Simulation summary

Calculations on Ag₃Si (Cmmm) with r²SCAN+SOC yield a volume of 16.7 Å³/atom.
With r2SCAN, we obtain for CaSe2 (C2/c) a volume of 25.9 Å³/atom.
With HSE06+D3(BJ), we obtain for VIn₃O₄Cl₄ (Fmm2) a volume of 18.2 Å³/atom.
Calculations on TaPt₂ (I4/mmm) with MACE-MPA-0 (machine-learned potential) yield a volume of 16.5 Å³/atom. Experiment gives TaPt2 (Cmcm) a volume of 15.90 Å³/atom (diffraction).
With SevenNet-0 (machine-learned potential), we obtain for MgHgZn₂TeSe₃ (Cm) a volume of 27.7 Å³/atom.
With HSE06, we obtain for Na₃LiSe₂ (P4̄m2) a volume of 24.2 Å³/atom.
With HSE06, we obtain for ScRh₃B₂ (P6/mmm) a volume of 12.4 Å³/atom.
With r²SCAN+SOC, we obtain for Ag₂LaAs₂ (P3̄m1) a volume of 23.3 Å³/atom.
With N12, we obtain for AlB2-type WB₂ a volume of 8.8 Å³/atom. In experiments on it, the volume is 8.03 Å³/atom (diffraction).
With r2SCAN, we obtain for Be₂CdZn₂S₅ (R3m) (external pressure of 8 GPa) a volume of 17.0 Å³/atom.
Calculations on LaZnGe (Imma) with PBEsol yield a volume of 22.5 Å³/atom.
With HISS+SOC, we obtain for Y₂Si₃ (Imm2) a volume of 21.2 Å³/atom.
Calculations on NiB (Cmcm) with r2SCAN yield a volume of 7.9 Å³/atom. In experiments on it, the volume is 8.02 Å³/atom (diffraction).
Calculations on monoclinic NiTi (ε_[100] = -1%, uniaxial) with PBEsol yield a volume of 13.2 Å³/atom. Experimentally, unstrained NiTi (P21/m) has a volume of 13.64 Å³/atom (diffraction).
Calculations on D03-ordered Fe₃Al with PBEsol yield a volume of 11.3 Å³/atom.
Calculations on Pd₂Cu (P6₃/mmc) with AM05 yield a volume of 13.6 Å³/atom.